Simulation summary

Calculations on Sm2Ti2O5S2 [No. 139] with r²SCAN yield a lattice constant a of 3.819 Å and a lattice constant c of 23.131 Å. In experiments on it, a = 3.819, c = 22.964 Å (diffraction).

With DFT-LDA, we obtain for α-Bi an isotropic shear modulus of 19.8 GPa, an isotropic Young's modulus of 51.6 GPa, an isotropic Poisson's ratio of 0.302, an elastic constant C11 of 88.7 GPa, an elastic constant C12 of 27.9 GPa and an elastic constant C13 of 30.7 GPa. In experiments on Bi (R-3m), the shear modulus is 12.75 GPa (A7, 298 K), the Young's modulus is 31.7 GPa (298 K), the Poisson's ratio is 0.33 (α-As type), the C11 is 63.5 GPa (301 K), the C12 is 24.52 GPa (290 K, ultrasonic pulse echo overlap) and the C13 is 24.9 GPa (α-As type).

Calculations on rock-salt BaO [Fm-3m] with SCAN yield a formation energy of -2.8 eV per atom. As measured, it has a formation enthalpy of -548 kJ/mol (quoted experimental value).

Calculations on AlB2-type MnB2 with BLYP yield a lattice constant a of 3.002 Å and a lattice constant c of 3.070 Å. As measured, it has a = 3.008 Å (C32).

With revPBE, we obtain for K2Ce(PO4)2 [I41/amd] a volume of 17 Å³ per atom. When it is measured, the volume is 15.86 Å³/atom (diffraction).

Calculations on hexagonal FeGe [P6/mmm] with RPBE yield a formation energy of -0.1 eV per atom.

With PBE0, we obtain for MoI2 [No. 64] (remark: it relaxed far from the starting structure) a formation energy of -0.5 eV per atom. Measurements on it find a formation enthalpy of -105 kJ/mol.

With HSE06+D3, we obtain for Ag6Mo10O33 [P-1] a calculated band gap of 3.3 eV.

Calculations on rock salt HfC with rVV10 yield a formation energy of -0.9 eV per atom. When HfC (Fm-3m) is measured, the formation enthalpy is -218.8 kJ/mol, or -1.134 eV/atom.

Calculations on Pb7Bi4Se13 [C2/m] (on the r2SCAN+rVV10 structure) with mBJ yield a calculated least direct gap of 0.99 eV. In experiments on it, the optical gap is 0.23 eV (at an unstated temperature, by diffuse reflectance).

Calculations on MnPS3 [No. 12] with LAK yield a lattice constant a of 6.139 Å, a lattice constant b of 10.636 Å, a lattice constant c of 6.955 Å and a cell angle β of 106.90 degrees. Measurements on it find a = 6.05, b = 10.52, c = 6.8 Å (monoclinic layered, powder, 300 K, diffraction, on the paper's own axes).

With r2SCAN+D3, we obtain for EuMnO3 [No. 62] a calculated band gap of 0.0 eV.

Calculations on ThSi2-type BaGe2 [I41/amd] with vdW-DF2 yield a volume of 32 Å³ per atom. Experimentally, it has a volume of 27.76 Å³/atom (diffraction).

With PBE+D3, we obtain for fluorite EuF2 a lattice constant a of 5.836 Å. Measurements on it find a = 5.796 Å (fluorite type).

Calculations on cubanite (CuFe2S3) [No. 62] with HSEsol yield a volume of 18 Å³ per atom. Experiment gives it a volume of 18.68 Å³/atom (diffraction).

With r2SCAN+D4, we obtain for Na7Co2O6 [C2/c] a lattice constant a of 14.511 Å, a lattice constant b of 5.695 Å, a lattice constant c of 10.474 Å and a cell angle β of 105.35 degrees.

With optB88-vdW, we obtain for cubic Hf3N4 [No. 220] an elastic constant C33 of 419 GPa, an elastic constant C44 of 118 GPa and an elastic constant C66 of 118 GPa.

With GGA-PBE, we obtain for CsBi4Te6 [C2/m] a formation energy of -0.4 eV per atom.

With BLYP, we obtain for Ti5Ge3 [P63/mcm] a volume of 17 Å³ per atom. As measured, Ti5Ge3 (P63/mcm) has a volume of 16.06 Å³/atom (diffraction).

With r2SCAN+D4, we obtain for Th2Se5 [Pbcn] a lattice constant a of 7.999 Å, a lattice constant b of 10.686 Å and a lattice constant c of 8.010 Å. Experimentally, it has a = 7.922, b = 10.716, c = 7.938 Å (diffraction, on the paper's own axes).

With r²SCAN, we obtain for green phase BaGd2CuO5 a volume of 14 Å³ per atom. In experiments on BaGd2CuO5 (Pnma), the volume is 14.16 Å³/atom (diffraction).

With HSEsol, we obtain for Lu [No. 194] a lattice constant a of 3.486 Å and a lattice constant c of 5.594 Å. In experiments on it, a = 3.505, c = 5.549 Å (hcp, 297 K).

Calculations on CsCl-type TmCd [No. 221] with HSEsol yield a lattice constant a of 3.644 Å. Measurements on it find a = 3.645 Å (diffraction).

With G0W0@r2SCAN, plus r2SCAN's shift by spin-orbit coupling, we obtain for rock salt RbI [No. 225] (using the r2SCAN-rVV10 relaxed structure) a calculated least direct gap of 6.20 eV. Measurements on it find a band gap of 6.1 eV (rocksalt).

Calculations on LiSrAl3N4 [P-1] with HSEsol yield a calculated least direct gap of 4.34 eV.

With rev-vdW-DF2, we obtain for scheelite-type PbMoO4 (remark: without LO-TO splitting) a highest zone-center phonon of 855 cm⁻¹. When PbMoO4 (I41/a) is measured, the highest zone-centre phonon is 866 cm⁻¹ (powder, Raman).

With revPBE+D3, we obtain for Mg2Si [Fm-3m] a longitudinal speed of sound of 7.85 km/s, a transverse speed of sound of 4.95 km/s and a Debye temperature of 596 K. Experiment gives Mg2Si (Fm-3m) a Debye temperature of 450 K.

Calculations on matlockite-type BiOI with HSE06+D3 yield a formation energy of -1.0 eV per atom.

Calculations on gamma-Sn3N4 with revPBE yield a calculated least direct gap of 0.11 eV. In the lab, it shows a band gap of 1.6 eV (γ, spinel, direct, approximate).

With HSE, we obtain for hexagonal LaBr3 a calculated band gap of 4.7 eV. When it is measured, the optical gap is 5.4 eV (10 K, synchrotron luminescence excitation spectra).

Calculations on K3Ta2AsSe11 [Cc] with r2SCAN+D4 yield a volume of 28 Å³ per atom. As measured, K3Ta2AsSe11 (Cc) has a volume of 27.78 Å³/atom (diffraction).

Calculations on Heusler-type Mn3Si with PBE0 yield a spin moment of Mn of 4.13 μB. Measurements on it find an ordered moment of 0.2 μB (Heusler type, for Mn, Mn II site, approximate).